First-principles data

compound, symmetry, functional, remark, computed band gap [eV], lab value
ordered Rb₀.₅Li₀.₅Cl, Cmcm, PBE0, -, 7.25, -
C₂₈H₂O₂N₂₈S₁₂, P1̄, HSE06+D3, -, 0.00, -
Be15Al4O21, P31m, hybrid DFT (HSE06), -, 8.87, -
TlBaF₅, P2₁2₁2₁, r2SCAN+rVV10, -, 3.06, -
Li₂CrNb₂S₆, P3̄m1, r2SCAN+rVV10, -, 0.00, -
SrPtAl, P6̄m2, DFT (r2SCAN), -, 0.00, -
τ-manganese aluminum, P4/mmm, DFT (r2SCAN), -, 0.00, -
Mg2WSe5, P2, r2SCAN+rVV10, -, 1.48, -
beryllium silicon nitride, R3̄m, hybrid DFT (HSE06), -, 5.49, -
NaSrP, P4/nmm, hybrid DFT (HSE06), -, 1.85, -
SmAgUO₅, Cc, DFT (r2SCAN), 4f levels left out, 1.59, -
ScPd₂Ge, Fm3̄m, DFT (r2SCAN), -, 0.00, -
RbBe2(BO3)F2, R32, DFT (r2SCAN), -, 6.76, optical gap = 8.18 eV (UV absorption edge)
Mo₂B₂O₉, Pm, hybrid DFT (HSE06), -, 3.01, -
Ba₂CuInS₄, P2₁/c, DFT (r2SCAN), -, 1.72, -
ScMo2N3, P63/mcm, DFT (r2SCAN), -, 0.00, -
AlGeBi, I4/mmm, r2SCAN+rVV10, -, 0.00, -
magnesium selenide, I4/mcm, DD-RSH-CAM with spin-orbit coupling, -, 3.82, "MgSe (zinc blende, F-43m): band gap = 4.05 eV (300 K)"
BaLa₃Y₂ScHfO₁₂, P2₁, DFT (r2SCAN), -, 4.74, -
Sn₃Bi₂, C2/c, r2SCAN+rVV10, -, 0.00, -
K₆Ag₆BrF₂₃, Cm, an optimally tuned hybrid with spin-orbit coupling, -, 4.54, -
Zr2Zn2Sn, Immm, DFT (r2SCAN), -, 0.00, -
MnCo₂B, Amm2, DFT (r2SCAN), -, 0.00, -
Cu₂ThO₄, I4₁/a, hybrid DFT (HSE06), -, 3.40, -